{"formula": "cubic SrCaAuSb", "sg": "F4̄3m, no. 216", "xc": "WC", "calculated Eg^dir [eV]": 0.442}
{"formula": "rhombohedral NaAg₂GaCl₆", "sg": "R3, no. 146", "case": "on the lattice of NaAg2InCl6", "xc": "RS-DDH", "calculated Eg^dir [eV]": 4.526}
{"formula": "hexagonal K₃Sr₃P₂Sb", "sg": "P6̄2m, no. 189", "xc": "LDA", "calculated Eg^dir [eV]": 0.322}
{"formula": "trigonal HfZr₂S₂Se₄", "sg": "P3m1, no. 156", "case": "at 6 GPa", "xc": "HSE06+D3(BJ)", "calculated Eg^dir [eV]": 1.319}
{"formula": "orthorhombic TiZrO₄", "sg": "Pmc2₁, no. 26", "case": "on the lattice of TiGeO4", "xc": "DD-r2SCANH", "calculated Eg^dir [eV]": 5.548, "observed": "unstrained TiZrO4 (alloy, Pbcn): band gap = 3.65 eV (diffuse reflectance at room temperature)"}
{"formula": "trigonal HgCd₅Se₂Te₄", "sg": "P3m1, no. 156", "xc": "HSE06", "calculated Eg^dir [eV]": 0.795}
{"formula": "trigonal InAl₂N₃", "sg": "P3m1, no. 156", "case": "+2% uniaxial strain along [0001], other dimensions held", "xc": "HSE06", "calculated Eg^dir [eV]": 2.118}
{"formula": "tetragonal La₂O₂Se", "sg": "I4/mmm, no. 139", "case": "-0.5% biaxial strain in the (001) plane", "xc": "MS1", "calculated Eg^dir [eV]": 3.020}